Simulation summary

defect chalcopyrite mercury selenogallate, under uniaxial strain of +0.75% in the [001] direction
functional: DFT (PBEsol)
mean transverse normal strain: -0.291 %

Ni2CuSn (Amm2)
functional: DFT (PBE)
remark: doubtful: it includes the strain energy of another functional's geometry
formation energy per atom: -0.09 eV/atom

In3Al3N4P2 (P3m1)
functional: PBE+D3
DOS near EF (about ±0.4 eV): 0.200 states/eV per atom

AuScTi2O6 (Pmm2)
functional: SevenNet-0 (machine-learned potential)
mean atomic volume: 12.7 Å^3/atom

ZrTi2MoSi8 (C222), under uniaxial strain of -1.2% in the [001] direction
functional: PW91
calculated band gap: 0.00 eV

AuIn3 (P42/mnm)
functional: SevenNet-0 (machine-learned potential)
remark: without LO-TO splitting
highest optical phonon frequency at Γ: 149 cm-1

TiMoSeTe3 (P3m1)
functional: rev-vdW-DF2
DOS near EF (about ±0.2 eV): 0.356 states/eV per atom

ordered AlSb0.5As0.5 (P-4m2)
functional: DFT (r2SCAN)
calculated band gap: 1.19 eV

La4Mn3FeSi4 (I-42m)
functional: DFT (PBEsol)
mean atomic volume: 19.6 Å^3/atom

ordered Mg3Sb1.5As0.5 (R-3m), pressure: 3 GPa
functional: DFT (r2SCAN)
calculated lowest direct bandgap: 0.608 eV

vacancy-ordered double perovskite cesium chlorostannate (Fm-3m)
functional: GW (G₀W₀@PBE)
calculated lowest direct bandgap: 5.235 eV
experimental value: optical gap = 3.97 eV (cubic vacancy-ordered double perovskite, powder, UV-visible reflectance/absorption)

BaPb2S3 (P-3m1)
functional: GW (G₀W₀@PBE)
calculated lowest direct bandgap: 1.792 eV

SrPbH4 (P-6m2)
functional: WC
calculated band gap: 0.00 eV

marcasite-type osmium diantimonide, under uniaxial strain of +2% in the [100] direction
functional: optB88-vdW
direction-averaged hole mass mh (harmonic mean): 0.504 m0
energy relative to the unstrained structure: 5.156 meV atom⁻¹
uniaxial stress (+ tensile, − compressive): 3.606 GPa

sodium tetrahydroxoborate (NaH4BO4) (P21/c), pressure: 2 GPa
functional: PBE0@PBE
calculated lowest direct bandgap: 8.002 eV

Cs2CoSe2 (Ibam), biaxial ε∥ = -1.6%, (100) plane
functional: DFT (PBEsol)
remark: not the ground state
a: 7.446 Å
cell length b: 13.90 Å
unit-cell parameter c: 6.356 Å
mass per unit volume: 4.873 g/cm3
average nearest-neighbor distance ⟨dNN⟩: 2.833 Å
minimum distance from Co to its nearest neighbors: 2.397 Å

ditantalum boride (Ta2B) (I4/mcm)
functional: DFT (PBEsol)
formation energy per atom: -0.56 eV/atom

Al2CS (R3m), under uniaxial strain of +1% in the [1-100] direction
functional: DFT (PBEsol)
lowest zone-centre optic mode frequency (negative when imaginary): 141.9 cm-1

WSnS4 (P3m1)
functional: DFT (LDA)
remark: doubtful: it includes the strain energy of another functional's geometry
formation energy per atom: -0.52 eV/atom

Co3PdPt2 (P3m1)
functional: DFT (r2SCAN)
DOS near EF (about ±0.2 eV): 0.830 states/eV per atom
DOS spin polarization near EF: -61.86 %
highest spin moment of any atom: 2.114 μ_B

CsPbClBr2 (P4/mmm)
functional: DFT (LDA)
calculated lowest direct bandgap: 1.158 eV
experimental value: CsPbClBr2 (alloy, Pnma): band gap = 2.59 eV

hcp Cu (P63/mmc), -0.8% biaxial strain in the (0001) plane
functional: DFT (PBEsol)
remark: without LO-TO splitting
highest optical phonon frequency at Γ: 260 cm-1

ScYO3 (R3c)
functional: DFT (PBE)
mean atomic volume: 13.0 Å^3/atom

ordered Al0.25Ga0.75BNP (P-6m2), biaxial ε∥ = +2%, (0001) plane
functional: HSE06@PBE
calculated band gap: 0.62 eV

ordered Ga0.5Al0.5Sb (P3m1), biaxial ε∥ = -1%, (11-20) plane
functional: DFT (PBEsol)
out-of-plane strain normal to (11-20): 0.671 %

In3ClBr2 (P-6m2)
functional: DFT (PBE)
mean atomic volume: 36.1 Å^3/atom

niobium(IV) sulfide (NbS2) (P-3m1)
functional: rev-vdW-DF2
remark: without LO-TO splitting
highest optical phonon frequency at Γ: 393 cm-1
experimental value: NbS2 (3-layer polytype, R3m): highest zone-centre phonon = 450 cm⁻¹ (Raman spectroscopy)

fcc indium metal
functional: DFT (PBE)
mean atomic volume: 27.4 Å^3/atom
experimental value: In (I4/mmm): volume = 26.02 Å³/atom (diffraction)

LiAlSn2P4 (I-4)
functional: PET-OMat-S (machine-learned potential)
incompressibility: 53 GPa

SnMgO2 (P4mm)
functional: DFT (LDA)
calculated band gap: 1.37 eV

Al2Se2Te (R3m)
functional: PBE+D3(BJ)
mass per unit volume: 4.961 g/cm3
average nearest-neighbor distance ⟨dNN⟩: 2.596 Å
a: 3.734 Å
unit-cell parameter c: 28.24 Å
average distance from the Al site to its 6 nearest neighbors: 2.659 Å

ordered LiTa0.5Nb0.5O3 (C2)
functional: SCAN
calculated lowest direct bandgap: 4.166 eV